DFT results

According to r2SCAN, MnRhO$_{4}$ (space group Cmmm, orthorhombic) has a maximum local moment m$_{max}$ of 2.44 μ_B, a saturation magnetic polarisation J$_{s}$ of 0.42 T, a magnitude of the spin polarization at the Fermi level of 67 % and an energy by which FM order is favored over the best competing order of 12 meV per magnetic atom.

According to PBE, Ti$_{5}$GeSi$_{2}$ (space group Cmcm, orthorhombic) has a total magnetic moment per atom of 0.00 μ_B/atom.

At the PBE level, NaAlGe (space group P4/nmm) shows a total magnetic moment per atom of 0.00 μ_B/atom.

At the r2SCAN level, V$_{2}$B (space group Cmcm, orthorhombic) shows a formation energy from the elements of -0.61 eV/atom.

According to r2SCAN, BaCoSe$_{2}$ (space group P4/nmm, tetragonal) has an average volume per atom of 25.5 Å3/atom.

According to r²SCAN+rVV10, K$_{2}$CoO$_{3}$ (space group Cmcm, orthorhombic) has a density of 2.92 g cm⁻³ and an E$_{coh}$ of 4.06 eV/atom.

At the r²SCAN+U level, Cr2O3 (space group P21/c) shows a density of 5.25 g cm⁻³ and an E$_{compound}$ − E$_{competing}$ phases of 168 meV atom⁻¹. When Cr2O3 (eskolaite, R-3c) is measured, the density is 5.21 g/cm³ (298 K).

According to HSE06, Li$_{3}$ZnInSi$_{2}$ (space group I2$_{1}$2$_{1}$2$_{1}$, orthorhombic) has a theoretical band gap of 0.25 eV.

At the r²SCAN+D4 level, SbIBr2Cl8 (space group P-1) shows a density of 3.17 g cm⁻³ and an E$_{compound}$ − E$_{competing}$ phases of 59 meV atom⁻¹.

At the r2SCAN level, Np2Pt2In (space group P4/mbm) shows a formation energy from the elements of -0.93 eV/atom.

According to r2SCAN, ThAl (space group Pnma, orthorhombic) (remark: the magnetic order is undecided) has a total magnetic moment per atom of 0.23 μ_B/atom.

At the r²SCAN+rVV10 level, MgCuAs (space group P4/nmm, tetragonal) shows a theoretical direct gap E$_{g}$^dir of 0.15 eV.

At the r2SCAN level, TaCoSi (space group Cmcm, orthorhombic) (spin-unpolarized) shows an average volume per atom of 12.7 Å3/atom.

At the HSE06 with spin-orbit coupling level, PbSn$_{2}$Br$_{6}$ (space group C2/m, monoclinic) shows a theoretical band gap of 2.70 eV.

At the optB86b-vdW level, BaAc$_{2}$Bi$_{2}$S (space group P$\bar{3}$m1, trigonal) shows a total magnetic moment per atom of 0.00 μ_B/atom.

According to r2SCAN, Na$_{3}$(HPO$_{4}$)(H$_{2}$PO$_{4}$) (space group P1, triclinic) has a theoretical direct gap E$_{g}$^dir of 5.59 eV.

At the r²SCAN+rVV10 level, defect chalcopyrite CdIn2Se4 (space group I-4) shows a density of 5.46 g cm⁻³, an E$_{compound}$ − E$_{competing}$ phases of -25 meV atom⁻¹ and an E$_{coh}$ of 3.20 eV/atom. Experimentally, CdIn2Se4 (I-4) has a density of 5.54 g/cm³ (β).

At the HSE06 level, Ag$_{2}$Se (silver selenide) (space group Pnma, orthorhombic) shows a theoretical band gap of 0.18 eV. When Ag2Se (P212121) is measured, the band gap is 0.2 eV (polycrystal).

According to HSEsol, K$_{2}$HgSnAs$_{2}$ (space group Ibam, orthorhombic) has a density of 5.01 g cm⁻³.

At the PBE level, FeGeAs2 (space group I-42d) shows a formation energy from the elements of 0.10 eV/atom.

According to r²SCAN linear response, mean field, SrCu$_{2}$O$_{3}$ (space group Cmmm, orthorhombic) has a T_N^MFA (linear response) of 479 K.

According to PBE, NdTl$_{2}$ (space group Imma, orthorhombic) (remark: 4f moments left out) has a total magnetic moment per atom of 0.00 μ_B/atom.

According to HSE06, tetragonal bismuth oxychloride has a theoretical band gap of 3.56 eV. As measured, it has a band gap of 3.46 eV (matlockite (PbFCl type), single crystal, indirect).

At the HSE06 level, CsCaSb (space group P4/nmm, tetragonal) shows a theoretical direct gap E$_{g}$^dir of 2.52 eV.

According to r²SCAN+rVV10, α-lithium aluminate (space group R$\bar{3}$m, rhombohedral) has a density of 3.45 g cm⁻³ and an E$_{coh}$ of 5.78 eV/atom. In experiments on it, the density is 3.4 g/cm³ (α, theoretical density).

According to r2SCAN, EuMgHF$_{3}$ (space group Cmc2$_{1}$, orthorhombic) has a density of 5.01 g cm⁻³, an E$_{compound}$ − E$_{competing}$ phases of 45 meV atom⁻¹ and an E$_{coh}$ of 4.54 eV/atom.

At the HSE06 level, LiLuTeSe (space group P-3m1) shows a theoretical direct gap E$_{g}$^dir of 2.35 eV.

At the r²SCAN+rVV10 level, ReOF$_{5}$ (space group P$\bar{1}$, triclinic) shows a formation energy from the elements of -2.27 eV/atom.

At the r²SCAN+rVV10 level, Si$_{16}$Sb$_{2}$As$_{36}$Te$_{9}$ (space group P$\bar{3}$, trigonal) (spin-unpolarized) shows an average volume per atom of 25.6 Å3/atom.

According to HSEsol, BaCu$_{2}$ThTe$_{4}$ (space group C2/m, monoclinic) has a formation energy from the elements of -1.14 eV/atom.

At the PBEsol against the same structure level, LuPt$_{2}$In (space group Fm$\bar{3}$m, cubic) (compare: structure) shows a PBEsol energy above the lower-energy polymorph reported for this attempt of 24 meV atom⁻¹.

According to r²SCAN+U+rVV10, NaMnRuBr$_{6}$ (space group P312, trigonal) has an average volume per atom of 27.1 Å3/atom.